DD-PBE0 predicts that B25In2P27 (R3m) (well-separated dopants) has a calculated max. energy gap near EF of 1.493 eV and a calculated gap between the highest occupied and lowest unoccupied levels of 1.493 eV. HSE06+D3(BJ) gives neutral antisite Zr on the Br sublattice in ordered ZrBr1.5Cl1.5 (P-62m) (24-atom host supercell) a calculated max. energy gap near EF of 0.371 eV and a calculated gap between the highest occupied and lowest unoccupied levels of 0.000 eV. hybrid DFT (HSE06) predicts that the neutral I vacancy (next to 3 In, 1 Rb and 2 Tl) in rubidium thallium indium iodide (RbTlIn2I4) (P2/m) (32-atom host supercell) has a calculated max. energy gap near EF of 1.594 eV, a calculated gap between the highest occupied and lowest unoccupied levels of 0.734 eV, a total magnetic moment per cell of 1 μ_B and a maximum atom-resolved spin moment of 0.148 μ_B. hybrid DFT (HSE06) predicts that Hg2Mo2O7 (P-1) has a calculated max. energy gap near EF of 3.398 eV and a calculated gap between the highest occupied and lowest unoccupied levels of 3.398 eV. DFT-LDA gives Sc at the Ti position in titanium sulfide (TiS3) (P21/m) (1/8 substitution) a calculated max. energy gap near EF of 0.214 eV and a calculated gap between the highest occupied and lowest unoccupied levels of 0.000 eV. Experiment gives undoped TiS3 (P21/m) a band gap of 1.3 eV. r2SCAN+D3(BJ) predicts that In at the Zr position in Br2I2Zr (P-1) (1/6 substitution) has a calculated max. energy gap near EF of 1.950 eV and a calculated gap between the highest occupied and lowest unoccupied levels of 0.000 eV. mBEEF predicts that ordered Li2MnBr3.5Cl0.5 (P1) (near configuration) has a calculated max. energy gap near EF of 3.073 eV and a calculated gap between the highest occupied and lowest unoccupied levels of 3.073 eV. DD-RSH-CAM predicts that Bi at the Sb position (8-fold site) in barium calcium zinc antimonide (BaCaZnSb2) (Cmc21) (1/12 substitution) has a calculated max. energy gap near EF of 0.648 eV and a calculated gap between the highest occupied and lowest unoccupied levels of 0.648 eV. hybrid DFT (HSE06) predicts that beryllium cadmium zinc telluride (BeCdZnTe3) (P3m1) has a calculated max. energy gap near EF of 2.077 eV and a calculated gap between the highest occupied and lowest unoccupied levels of 2.077 eV. r2SCAN+D3(BJ) predicts that barium tin oxide (BaSnO3) (P4/mmm) (biaxially strained by -3% in the (001) plane) has a calculated max. energy gap near EF of 2.188 eV and a calculated gap between the highest occupied and lowest unoccupied levels of 2.188 eV. As measured, BaSnO3 (cubic) has a band gap of 2.95 eV (single crystal, indirect, undoped, optical absorption). hybrid DFT (HSE06) gives Te at the In position in indium sulfide (InS) (Pnnm) (1/16 substitution) a calculated max. energy gap near EF of 1.360 eV and a calculated gap between the highest occupied and lowest unoccupied levels of 0.000 eV. In experiments on undoped InS (Pnnm), the band gap is 1.9 eV (single crystal, 300 K, optical measurements). mBJ predicts that Sb at the S position (6-fold site) in magnesium zirconium sulfide (Mg6ZrS8) (I4/mmm) (1/16 substitution) has a calculated max. energy gap near EF of 1.360 eV and a calculated gap between the highest occupied and lowest unoccupied levels of 0.000 eV. DFT (PBEsol) predicts that Te at the Se position in Bi2O2Se (I4/mmm) (x_Te = 12.5%) has a calculated max. energy gap near EF of 0.223 eV and a calculated gap between the highest occupied and lowest unoccupied levels of 0.223 eV. hybrid DFT (HSE06) gives Cs substituting for K (site 1 of 2) in K2BaSnI6 (R3) (1 in 6) a calculated max. energy gap near EF of 3.603 eV and a calculated gap between the highest occupied and lowest unoccupied levels of 3.603 eV. hybrid DFT (HSE06) gives In at the Ge position (site 1 of 2) in As4BeGe2Zn (I-4) (x_In = 10%) a calculated max. energy gap near EF of 1.299 eV and a calculated gap between the highest occupied and lowest unoccupied levels of 0.000 eV. hybrid DFT (HSE06) predicts that As substituting for In in wurtzite InN (P63mc) (1 in 24) has a calculated max. energy gap near EF of 0.481 eV and a calculated gap between the highest occupied and lowest unoccupied levels of 0.000 eV. As measured, undoped InN (wurtzite, P63mc) has a band gap of 0.7 eV (298 K, approximate).